Calculated properties

2H-WSe2 [P63/mmc], -3.6% biaxial strain in the (0001) plane, other dimensions held by GFN1-xTB (tight binding) (remark: without LO-TO splitting) → maximum zone-center phonon frequency (no LO-TO splitting) 323 cm⁻¹ [measured: unstrained WSe2 (P63/mmc): highest zone-centre phonon 310 cm⁻¹ (resonant Raman scattering)]
Sn2Si3Ge5 [Imm2] by LDA (remark: without LO-TO splitting) → maximum zone-center phonon frequency (no LO-TO splitting) 400 cm⁻¹
CoPd2Ni [Cm] by EAM (force field) (remark: without LO-TO splitting) → maximum zone-center phonon frequency (no LO-TO splitting) 256 cm⁻¹
TiTaRu2 [P4/mmm], on the lattice of TiWRu2 by PET-OMat-S (machine-learned potential) (remark: without LO-TO splitting) → maximum zone-center phonon frequency (no LO-TO splitting) 285 cm⁻¹
AgCuPdSn [F-43m] by MACE-MPA-0 (machine-learned potential) (remark: without LO-TO splitting) → maximum zone-center phonon frequency (no LO-TO splitting) 152 cm⁻¹
HfZrS3Se [P3m1], +3.6% biaxial strain in the (0001) plane by optB88-vdW (remark: without LO-TO splitting) → maximum zone-center phonon frequency (no LO-TO splitting) 301 cm⁻¹
Hf1 O6 Sn1 Sr2 [Fm-3m], on the lattice of Sr2HfGeO6 by PBEsol (remark: without LO-TO splitting) → maximum zone-center phonon frequency (no LO-TO splitting) 981 cm⁻¹
CuPt-type InGaP2, at 3 GPa by GFN1-xTB (tight binding) (remark: without LO-TO splitting) → maximum zone-center phonon frequency (no LO-TO splitting) 366 cm⁻¹ [measured: InGaP2 (alloy, F-43m) at ambient pressure: highest zone-centre phonon 372 cm⁻¹ (infrared transmission)]
cubic Cs2AgSbCl6, -1% biaxial strain in the (110) plane by PBEsol (remark: without LO-TO splitting) → maximum zone-center phonon frequency (no LO-TO splitting) 274 cm⁻¹ [measured: unstrained Cs2AgSbCl6 (Fm-3m): highest zone-centre phonon 288 cm⁻¹ (powder, Raman)]
zinc blende GaN, +2.4% biaxial strain in the (110) plane, other dimensions held by PBEsol (remark: without LO-TO splitting) → maximum zone-center phonon frequency (no LO-TO splitting) 506 cm⁻¹ [measured: unstrained GaN (F-43m): highest zone-centre phonon 552 cm⁻¹]
δ-WN [P-6m2] by PBEsol (remark: without LO-TO splitting) → maximum zone-center phonon frequency (no LO-TO splitting) 483 cm⁻¹
Mg1 Nb2 S6 [P4_2/mnm] by SevenNet-0 (machine-learned potential) (remark: without LO-TO splitting) → maximum zone-center phonon frequency (no LO-TO splitting) 403 cm⁻¹
orthorhombic MgSiN2, -1.2% uniaxial strain along [010] by PET-OMat-S (machine-learned potential) (remark: without LO-TO splitting) → maximum zone-center phonon frequency (no LO-TO splitting) 936 cm⁻¹ [measured: unstrained MgSiN2 (wurtzite-derived orthorhombic, Pna21): highest zone-centre phonon 1026 cm⁻¹ (powder, Raman)]
B1 Ga1 In1 Sb3 [P3m1] by PET-OMAD-S (machine-learned potential) (remark: without LO-TO splitting) → maximum zone-center phonon frequency (no LO-TO splitting) 530 cm⁻¹
HfTa [P4/mmm] by MACE-MPA-0 (machine-learned potential) (remark: without LO-TO splitting) → maximum zone-center phonon frequency (no LO-TO splitting) 85 cm⁻¹
GeSi2O6 [C2] by rigid-ion Morse (force field) (remark: without LO-TO splitting) → maximum zone-center phonon frequency (no LO-TO splitting) 1049 cm⁻¹
HfSSe, sheet, +0.8% uniaxial strain along a shortest lattice vector by SevenNet-0 (machine-learned potential) (remark: without LO-TO splitting) → maximum zone-center phonon frequency (no LO-TO splitting) 298 cm⁻¹
Fe3 Ir3 Pd1 [R3] by PET-OMat-S (machine-learned potential) (remark: without LO-TO splitting) → maximum zone-center phonon frequency (no LO-TO splitting) 228 cm⁻¹
cubic GaAs, -0.75% biaxial strain in the (110) plane by MACE-MPA-0 (machine-learned potential) (remark: without LO-TO splitting) → maximum zone-center phonon frequency (no LO-TO splitting) 252 cm⁻¹ [measured: unstrained GaAs (F-43m): highest zone-centre phonon 268.2 cm⁻¹ (far-infrared ellipsometry)]
La1 O3 Y1 [P3m1] by optB88-vdW (remark: without LO-TO splitting) → maximum zone-center phonon frequency (no LO-TO splitting) 490 cm⁻¹
CdHgSeTe [R3m], +2% biaxial strain in the (0001) plane by PBE (remark: without LO-TO splitting) → maximum zone-center phonon frequency (no LO-TO splitting) 146 cm⁻¹
Hg5 S1 Te4 [R3m] by PET-MAD-S 1.6 (machine-learned potential) (remark: without LO-TO splitting) → maximum zone-center phonon frequency (no LO-TO splitting) 238 cm⁻¹
Ti1 W1 [Cmmm], +1.6% biaxial strain in the (010) plane by EAM (force field) (remark: without LO-TO splitting) → maximum zone-center phonon frequency (no LO-TO splitting) 265 cm⁻¹
hexagonal diamond Si, +3% biaxial strain in the (0001) plane by optB86b-vdW (remark: without LO-TO splitting) → maximum zone-center phonon frequency (no LO-TO splitting) 488 cm⁻¹ [measured: unstrained Si (4-layer polytype, P63/mmc): highest zone-centre phonon 516 cm⁻¹ (powder, Raman at room temperature)]